DFT results

r2SCAN gives LaPd$_2$Ga [R-3m, No. 166] (in the LaNi$_2$Ga lattice) a density of states within about 0.2 eV of the Fermi level of 0.566 states/eV per atom and a mean Fermi velocity of 5.172 10⁵ m/s.
r2SCAN predicts that Ru2Rh2Co [Immm] has a density of states within about 0.2 eV of the Fermi level of 1.031 states/eV per atom, a spin polarisation near the Fermi level of -7.13 % and a largest spin moment on one atom of 1.724 μB.
HSE06 predicts that InSb-IV [Cmcm, No. 63] (+1.2% [100] uniaxial strain) has a volume of 28.2 Å³/atom. In experiments on unstrained InSb (F-43m), the volume is 33.98 Å³/atom (diffraction).
PET-OMat-S (machine-learned potential) predicts that MoGeSi [P4/mmm, No. 123] has a lowest optical phonon at the zone centre (negative if imaginary) of 153.0 cm⁻¹.
r2SCAN gives CoPt$_2$Ni [P2/m, No. 10] a formation energy of -0.10 eV/atom.
MACE-MPA-0 (machine-learned potential) predicts that La$_2$Au$_3$Cu [Pmm2, No. 25] has a shear modulus (Hill average) of 14.52 GPa, a Young's modulus (Hill average) of 40.85 GPa, a Poisson's ratio (Hill average) of 0.406, a longitudinal speed of sound in a polycrystal of 2.917 km/s, a transverse speed of sound in a polycrystal of 1.159 km/s and an elastic Debye temperature of 135.8 K.
r²SCAN+D3(BJ)-ATM predicts that hexagonal InV4SiC2 [P-6m2, No. 187] has a density of states within about 0.2 eV of the Fermi level of 0.589 states/eV per atom.
PBEsol gives BaSeI [Immm, No. 71] a mean electron effective mass of 0.82 m_e.